Calculated properties

## cubic Fe11Si5 in Pm-3m, No. 221, Pt substitutional on Fe (next to 3 Fe and 5 Si), sublattice concentration 1/22
HSEsol results
density of states within about 0.4 eV of the Fermi level: 0.365 states/eV per atom
spin polarisation near the Fermi level: -32.56 %
net spin moment of the cell: 50.6 μB
largest spin moment on one atom: 3.018 μB

## trigonal LiAgMn2TiSe6 in P312, No. 149
r2SCAN+rVV10 results
remark: doubtful: it includes the strain energy of another functional's geometry
energy of formation: -0.90 eV/atom

## Pb2AuI7 in P-1, neutral I vacancy (site 4 of 4), 30-atom cell, from the pure elements
LDA results
remark: doubtful: it includes the strain energy of another functional's geometry
defect formation energy: 1.52 eV

## ZnIn2 in Fm-3m, Sn substituting for In, 1 in 16
r2SCAN+SOC results
remark: doubtful
density of states within about 0.4 eV of the Fermi level: 0.299 states/eV per atom

## (001)-oriented tetragonal AuCu2 surface in I41/amd, No. 141, 11.5 Å thin film
HSE06 results
calculated band gap: 0.00 eV

## monoclinic As7P5Te12 in Cm, No. 8
r2SCAN+D3(BJ) results
density: 5.896 g/cm³
mean distance to the nearest neighbour: 2.621 Å
lattice constant a: 46.60 Å
lattice constant b: 3.938 Å
lattice constant c: 6.840 Å
β of the conventional cell: 97.21 °

## monoclinic Nb4MoSi3 in C2/c, No. 15, neutral antisite Nb on the Mo sublattice, supercell size: 32 atoms
HSE06 results
density of states within about 0.4 eV of the Fermi level: 0.446 states/eV per atom

## α-magnesium dichloride, two-dimensional crystal, 1-layer
GW (G₀W₀@r2SCAN) results
remark: doubtful
calculated band gap: 9.93 eV
observed: bulk MgCl2 (R-3m): band gap = 7.5 eV (estimated from Cl K X-ray emission and absorption spectra)

## AgBiSF2 in Cmcm
HSE06 results
volume: 20.3 Å³/atom

## SrCuIn3 in I4mm
optPBE-vdW results
calculated band gap: 0.00 eV

## hexagonal CdB2 in P6/mmm, No. 191
r2SCAN results
lattice constant a: 3.139 Å
lattice constant c: 3.921 Å
density: 6.652 g/cm³
mean distance to the nearest neighbour: 2.098 Å
mean distance from Cd to its 12 nearest neighbours: 2.670 Å

## orthorhombic Li4TaNbV2S8 in Imm2, No. 44
PBEsol results
remark: doubtful: it relaxed to a cell whose proportions differ from the given one's by over 8%
mean electron mass: 0.87 m_e

## Ca2Ag3AuGe2S4Se4 in P2
TM results
remark: doubtful: it includes the strain energy of another functional's geometry
energy of mixing from CaAu2GeS2Se2 and CaAg2GeS2Se2 in the C2 structure: 8.512 meV/atom

## (100)-oriented tetragonal SrAg2SbAs surface in P4/nmm, No. 129, 11.5 Å thin film
HISS results
calculated band gap: 0.00 eV

## trigonal Cu3In2 in P-3m1, No. 164
SevenNet-0 (machine-learned potential) results
volume: 17.1 Å³/atom

## InGa3Sb4 in R3m, neutral Ga vacancy (site 6 of 6), 48-atom cell
PBEsol results
calculated gap between filled and empty levels: 0.000 eV

## monoclinic SnSi7C2Ge6 in Cm, No. 8, P substitutional on C (4-fold site), sublattice concentration 1/6
HSE06 results
substitution energy: -1.38 eV

## Mo2SSe2Te, two-dimensional crystal
r2SCAN results
remark: doubtful
electron affinity: 4.17 eV

## AuAg2 in Immm
r2SCAN+SOC results
remark: doubtful: it includes the strain energy of another functional's geometry
energy of formation: -0.06 eV/atom

## YGa2Sb in P4/mmm, neutral Y-on-Sb antisite, 32-atom cell
LDA results
density of states within about 0.4 eV of the Fermi level: 0.449 states/eV per atom

## cubic KSrRhH6 in F-43m, No. 216
r2SCAN results
lattice constant a: 7.732 Å

## SrAgSn6 in P4/mmm
PBEsol results
density of states within about 0.4 eV of the Fermi level: 0.433 states/eV per atom

## monoclinic GaAl2N3 in Cc, No. 9
LAK results
median energy of the optical transitions: 9.492 eV

## orthorhombic VNiGe in Pnma, No. 62
PBEsol results
volume: 12.6 Å³/atom

## orthorhombic MoRuAl4 in Cmmm, No. 65
WC results
calculated band gap: 0.00 eV

## (10-10)-oriented trigonal Pt3GeBi5 surface in P31m, No. 157, 11.4 Å thin film
r2SCAN results
work function: 4.20 eV

## (010)-oriented monoclinic scandium(III) telluride surface in C2/m, No. 12, 12.2 Å thin film
LDA results
remark: doubtful: it includes the strain energy of another functional's geometry
surface energy: 0.48 J/m2

## Nb8CN4 in P4/mmm
TM results
density of states within about 0.4 eV of the Fermi level: 0.583 states/eV per atom

## monoclinic HfTi4NbN6 in Pm, No. 6, neutral B at an interstitial site, supercell size: 24 atoms
HSE06 results
density of states within about 0.4 eV of the Fermi level: 0.312 states/eV per atom

## Ca2RhZn3, (10-10) film, about 9 Å thick (on the ordered crystal's own axes), with Ba for the outermost Ca
mBEEF results
work function: 2.02 eV

## tetragonal Ca2AuCu3Ge4 in P-4m2, No. 115, neutral antisite Au on the Ge sublattice (site 1 of 3), 30-atom supercell, referenced to the pure elements
HSE06 results
remark: doubtful: it includes the strain energy of another functional's geometry
defect formation energy: -0.09 eV

## (010)-oriented orthorhombic In5P2Sb3 surface in Immm, No. 71, 11.5 Å thin film
PBEsol results
work function: 4.31 eV